First-principles data

BeGe2F6 (C2) by r2SCAN+rVV10 => atomic volume 14.1 Å³ per atom
ThIrSi3 (I4mm) by r2SCAN+rVV10 => atomic volume 17.6 Å³ per atom
SrYHg2 (Fm-3m, No. 225) by r2SCAN => atomic volume 27.8 Å³ per atom
Li3NbO4 (Pmmn, No. 59) by LDA => atomic volume 10.0 Å³ per atom [experimental value: Li3NbO4 (C2/m): volume = 9.48 Å³/atom (300 K, diffraction)]
KAg3S2 (P-3m1, No. 164) by r2SCAN => atomic volume 27.4 Å³ per atom
YNiAsO (P4/nmm, No. 129) by r2SCAN => atomic volume 15.5 Å³ per atom
Ba4O3Cl2 (P-62m) by r2SCAN+rVV10 => atomic volume 23.5 Å³ per atom
NaBa2O (Cmme, No. 67) by r2SCAN+rVV10 => atomic volume 44.4 Å³ per atom
Y2Al (Pnma) by r2SCAN => atomic volume 26.7 Å³ per atom
Na2SO4·H2O (P1, No. 1) by PBEsol => atomic volume 13.4 Å³ per atom
Y5In2As (Ama2, No. 40) by r2SCAN => atomic volume 27.7 Å³ per atom
Hf3Ni4Bi4 (P-43m, No. 215) by r2SCAN => atomic volume 21.2 Å³ per atom
cubic K2Sn2O3 by r2SCAN => atomic volume 20.9 Å³ per atom [experimental value: K2Sn2O3 (R-3m): volume = 21.28 Å³/atom (diffraction)]
NbPdSi (Pnma) by r2SCAN+rVV10 => atomic volume 14.9 Å³ per atom
K5AuP2 (P63/mmc, No. 194) by r2SCAN+rVV10 => atomic volume 31.6 Å³ per atom [experimental value: volume = 32.18 Å³/atom (diffraction)]
A15 Ti3Ir (Pm-3n, No. 223) by r2SCAN => atomic volume 15.7 Å³ per atom [experimental value: volume = 15.64 Å³/atom (diffraction)]
C14 ReBe2 by r2SCAN => atomic volume 9.7 Å³ per atom
CaSO4 (I41/a, No. 88) by r2SCAN => atomic volume 11.4 Å³ per atom [experimental value: CaSO4 (Cmcm): volume = 12.73 Å³/atom (diffraction)]
LuF3 (Pm-3m), no spin by r2SCAN => atomic volume 19.7 Å³ per atom
Nd4Ti3O12 (R-3) by r2SCAN => atomic volume 11.9 Å³ per atom
Ba2ZrTiO6 (P4mm) by r2SCAN => atomic volume 13.9 Å³ per atom
Y2ScOsC4 (Immm, No. 71) by r2SCAN => atomic volume 13.2 Å³ per atom
Na3PoTe2 (Cmcm) by r2SCAN+rVV10 => atomic volume 32.5 Å³ per atom
Ba2PtIrN2 (C2/m) by r2SCAN => atomic volume 23.1 Å³ per atom